{"formula": "Rh2O3", "sg": "Pbcn", "experiment": "Rh2O3 (corundum, R-3c): optical gap 1.22 eV (298 K, indirect, reflectance)", "xc": "TASK", "calculated band gap [eV]": 0.9}
{"formula": "intermetallic HgZn10Tl", "sg": "I4_1/amd", "xc": "linear response in r²SCAN", "electron-phonon coupling λ": 0.52}
{"formula": "Ti2O2N", "sg": "C2/m", "xc": "DFT (r2SCAN)", "contrast of the reflectance between polarisations at 555 nm [points]": 35}
{"formula": "magnesium nickel oxide Mg3NiO4", "sg": "P4/mmm", "case": "temperature: 300, grain: 20", "xc": "Boltzmann equation in PET-OMat, on a structure that the potential relaxed and DFT didn't", "mean lattice thermal conductivity in grains of 20 nm at 300 K by the Boltzmann equation in a learned potential [W/(m K)]": 8.79}
{"formula": "sodium cadmium phosphide Na4CdP2", "sg": "R-3m", "xc": "r²SCAN+rVV10", "shear modulus [GPa]": 14, "Young's modulus [GPa]": 35}
{"formula": "LaAg6Cd5", "sg": "I41/a", "xc": "DFT (r2SCAN)", "magnetic moment [μB/atom]": 0.0}
{"formula": "strontium cadmium oxide SrCdO2", "sg": "P3m1", "xc": "DFT (r2SCAN)", "electronic permittivity by r2SCAN": 4.21}
{"formula": "MgZnSb4", "sg": "Pc", "case": "temperature: 900, bands: hse06, carriers: holes, doping: 19", "xc": "r²SCAN's bands fitted to HSE06's (with spin-orbit coupling)", "band gap of the bands used, in HSE06 with spin-orbit coupling [eV]": 1.25}
{"formula": "GaBeAsTe", "sg": "Pna2_1", "xc": "r²SCAN, of the electrons alone, at long wavelengths", "birefringence": 0.186, "refractive index": 3.008}
{"formula": "VS2", "sg": "P63/mmc", "experiment": "VS2 (P-3m1): highest zone-centre phonon 390 cm⁻¹ (powder, 5 K, far-infrared absorption in a CsI pellet)", "xc": "HSE06+D3", "frequency of the strongest Raman line in HSE06 [cm⁻¹]": 383, "scattering efficiency of the strongest Raman line above 50 cm⁻¹ in HSE06 [10⁻⁹ per cm and steradian]": 20395.0, "scattering efficiency of all the Raman lines above 50 cm⁻¹, longitudinal ones aside, in HSE06 [10⁻⁹ per cm and steradian]": 24712.1, "share of the strongest Raman line in the spectrum's area, in HSE06 [%]": 83, "highest vibration at Γ, without the longitudinal shift, in HSE06 [cm⁻¹]": 489}
{"formula": "(100)-oriented ScBr2Cl surface", "sg": "C2/m", "xc": "r²SCAN+D4", "ionization potential [eV]": 7.6}
{"formula": "Hf2B2C", "sg": "R-3m", "xc": "DFT-PBEsol", "resistivity at 300 K of a square wire 8 nm wide [μΩ cm]": 31.9}
{"formula": "SrCuSF", "sg": "P4/nmm", "xc": "Boltzmann equation in the hybrid HSE06", "share of the lattice thermal conductivity that is tunnelling between modes at 300 K by the Boltzmann equation in HSE06 [%]": 11.72, "ratio of the best direction's lattice thermal conductivity to the worst's at 300 K by the Boltzmann equation in HSE06": 1.79, "lattice thermal conductivity in its worst direction at 300 K by the Boltzmann equation in HSE06 [W/(m K)]": 1.38, "mean width of the phonons, as a share of their frequency, at 300 K by the Boltzmann equation in HSE06 [%]": 7.90, "mean lattice thermal conductivity in HSE06 at 300 K [W/(m K)]": 2.1}
{"formula": "(11-20)-oriented beta-MoSi2 surface", "xc": "DFT (r2SCAN)", "surface energy [J/m2]": 2.2}
{"formula": "intermetallic TiW6Re3", "sg": "P4/mmm", "xc": "r²SCAN, from the optical spectrum", "plasma energy of the free electrons [eV]": 4.15}
{"formula": "Y2O3", "sg": "R-3c", "case": "temperature: 300", "experiment": "Y2O3 (cubic, Ia-3): thermal conductivity 13.5 W/(m K) (single crystal, 300 K)", "xc": "Boltzmann equation in the hybrid HSE06", "mean lattice thermal conductivity at 300 K by the Boltzmann equation in HSE06 [W/(m K)]": 13.07, "lattice thermal conductivity in HSE06 at 300 K in the worst direction [W/(m K)]": 12.5, "ratio of the best direction's lattice thermal conductivity to the worst's at 300 K by the Boltzmann equation in HSE06": 1.07, "mean width of the phonons, as a share of their frequency, at 300 K by the Boltzmann equation in HSE06 [%]": 1.70, "share of the lattice thermal conductivity that is tunnelling between modes at 300 K by the Boltzmann equation in HSE06 [%]": 3.00}
{"formula": "lithium titanium oxide Li2TiO3", "sg": "Fddd", "experiment": "Li2TiO3 (C2/c): formation enthalpy -1671 kJ/mol, or -2.886 eV/atom (298.15 K, National Bureau of Standards selected value)", "xc": "r²SCAN+U", "formation energy [eV/atom]": -2.9}
{"formula": "AlNb3O6", "sg": "P6322", "xc": "DFT (r2SCAN)", "formation energy [eV/atom]": -2.7}
{"formula": "SbAsSe3", "sg": "C2", "xc": "r²SCAN+rVV10", "magnetic moment [μB/atom]": 0.0}
{"formula": "intermetallic Ba4IrPt", "sg": "R-3m", "xc": "linear response in r²SCAN", "electron-phonon coupling λ in r2SCAN": 0.21}
{"formula": "ScSbSe3", "sg": "R3m", "xc": "hybrid DFT (HSE06)", "calculated band gap [eV]": 1.1}
{"formula": "thallium yttrium bismuth oxide Tl8YBi7O16", "sg": "P2", "xc": "r²SCAN with the gap of HSE06, with independent particles", "film's extinction coefficient k at 633 nm": 0.00, "film's refractive index n at 633 nm": 2.44}
{"formula": "nickel zinc aluminum germanide Ni4ZnAl2Ge", "sg": "I4/mmm", "xc": "DFT (r2SCAN)", "bulk modulus [GPa]": 177}
{"formula": "LiPo4Te3", "sg": "P4/nmm", "xc": "DFT (r2SCAN)", "contrast of the reflectance between polarisations at 633 nm [points]": 8}